Computed values

Q: What does DFT (r2SCAN) give for Ta2W2Ru (space group C2/m)?
A: The density of states within about 0.2 eV of the Fermi level is 0.691 states/eV per atom.

Task: estimate the r2SCAN+SOC result for tetragonal TiHfCN (space group I41md, #109) (on the lattice of HfZrCN).
Answer: density of states within about 0.2 eV of the Fermi level 0.337 states/eV per atom

Task: estimate the DFT (r2SCAN) result for tetragonal InAg5 (space group P4/mmm, #123).
Answer: density of states within about 0.2 eV of the Fermi level 0.279 states/eV per atom, Drude plasma energy (mean over directions) 8.158 eV, Drude plasma energy (in the basal plane) 8.206 eV, Drude plasma energy (along c) 8.061 eV, resistivity times mean free path, ρλ (mean over directions) 9.960 10⁻¹⁶ Ω m² and resistivity times mean free path, ρλ (in the basal plane) 9.700 10⁻¹⁶ Ω m²

Q: What does DFT-PBEsol give for CsCl-type FeSi?
A: The density of states within about 0.2 eV of the Fermi level is 0.363 states/eV per atom, the shear modulus (Hill average) is 123.7 GPa, the Young's modulus (Hill average) is 320.2 GPa, the elastic constant C11 is 464.3 GPa, the elastic constant C12 is 157.4 GPa and the elastic constant C44 is 107.0 GPa.
When FeSi (P213) is measured, the shear modulus is 116.5 GPa (ultrasonic interferometry with synchrotron X-rays) and the Young's modulus is 312 GPa (polycrystal, 273 K, flexural resonance).

Q: What does SCAN give for Nb4GeSn3 (space group P-43m)?
A: The density of states within about 0.2 eV of the Fermi level is 1.179 states/eV per atom.

Task: estimate the DFT-PBEsol result for hexagonal Au2C (space group P63/mmc, #194).
Answer: density of states within about 0.2 eV of the Fermi level 0.410 states/eV per atom

Task: estimate the MS-B86bl result for orthorhombic Sn2Zn2SSe2Te (space group Pmm2, #25).
Answer: density of states within about 0.2 eV of the Fermi level 0.244 states/eV per atom

Q: What does HISS give for tetragonal AlPt (space group P4/nmm, #129)?
A: The density of states within about 0.2 eV of the Fermi level is 0.214 states/eV per atom and the mean Fermi velocity is 12.69 10⁵ m/s.

Task: estimate the optB88-vdW result for orthorhombic InCo3Mg2 (space group Cmmm, #65).
Answer: density of states within about 0.2 eV of the Fermi level 1.264 states/eV per atom and largest spin moment on one atom 0.000 μB

Q: What does DFT (r2SCAN) give for tetragonal BeCdGe2Bi4 (space group I-4, #82) (on the lattice of BeCdSn2Bi4)?
A: The density of states within about 0.2 eV of the Fermi level is 0.118 states/eV per atom.

Task: estimate the vdW-DF3-opt1 result for hexagonal Nb2ScB6 (space group P6/mmm, #191).
Answer: density of states within about 0.2 eV of the Fermi level 0.218 states/eV per atom

Task: estimate the r2SCAN+D3(BJ)-ATM result for Sr2LuWO6 (space group C2/m).
Answer: density of states within about 0.2 eV of the Fermi level 0.351 states/eV per atom